First-principles data

compound, symmetry, case, measured, method, remark, calculated band gap [eV]
HHgOF, Pmn21, -, -, SCAN0, -, 2.64
TaCr8, I4/mmm, -, -, TM, -, 0.00
HfTi2S6, C2/m, -, -, PBEsol+DMFT, -, 0.47
TiSi4C5, R3m, +1% uniaxial strain along [1-100], -, mBJ, "doubtful: the run may have ended in a false, metastable or unconverged electronic or spin state", 1.50
C32H30O8S2, P-1, at a pressure of 2 GPa, -, HISS, -, 1.28
Ga2Al5P7, R3m, -1% uniaxial deformation along [11-20], -, HSE06 hybrid DFT, -, 2.14
LiCaCl3, Cmc21, [001]–[010] shear strain: +3.38%, -, DD-PBE0, -, 8.18
Pb7SnTe8, Fm-3m, -, -, HSE06 hybrid DFT, -, 0.78
Ta2MoOs, Fm-3m, +4.5% biaxial strain in the (111) plane, -, revTPSS, -, 0.00
NbPtS4, P2/m, -, -, DFT (PBEsol), -, 0.00
Al4NP2As, Pmm2, -, -, r2SCAN meta-GGA, -, 1.22
TaIrGe, P-42m, -, "TaIrGe (cubic half-Heusler (LiAlSi-type), F-43m): band gap 1.64 eV (ceramic, 300 K, UV-vis diffuse reflectance)", TASK, -, 0.00
RaSnCl6, R-3, -, -, HSE06 hybrid DFT, -, 4.06
TaMo3Rh2Co2, Fmm2, -, -, HSE12s, -, 0.00
Ag2Al, Pmmn, -, -, HSEsol, -, 0.00
Cd5HgS3Te3, Cm, -, -, M06-SX, -, 1.15
Co3Pt4Cu, P4/mmm, -, -, HSE03, -, 0.00
Co2AgCuAl6, P3m1, at 12 GPa, -, r2SCAN meta-GGA, -, 0.00
Fe4CoSi2, R-3m, on the lattice of Fe4CoGe2, -, r2SCAN meta-GGA, -, 0.00
Ba2CoPtN, P4/mmm, -, -, WC, not the ground state; doubtful, 0.00
InBiSe2, R3m, -, -, DSH, "doubtful: the k-points may have missed a band edge, or a crossing of bands", 0.60
NiAgSn2, P21/m, -3% uniaxial deformation along [010], -, HSE06 hybrid DFT, -, 0.00
C14H8O2, P21/c, -, -, evGW0@r²SCAN, -, 4.90
4H-zinc sulfide, P63mc, [0001]–[1-100] shear strain: +5.4%, "unstrained ZnS (4H, P63mc): band gap 3.85 eV", PBE0, -, 3.84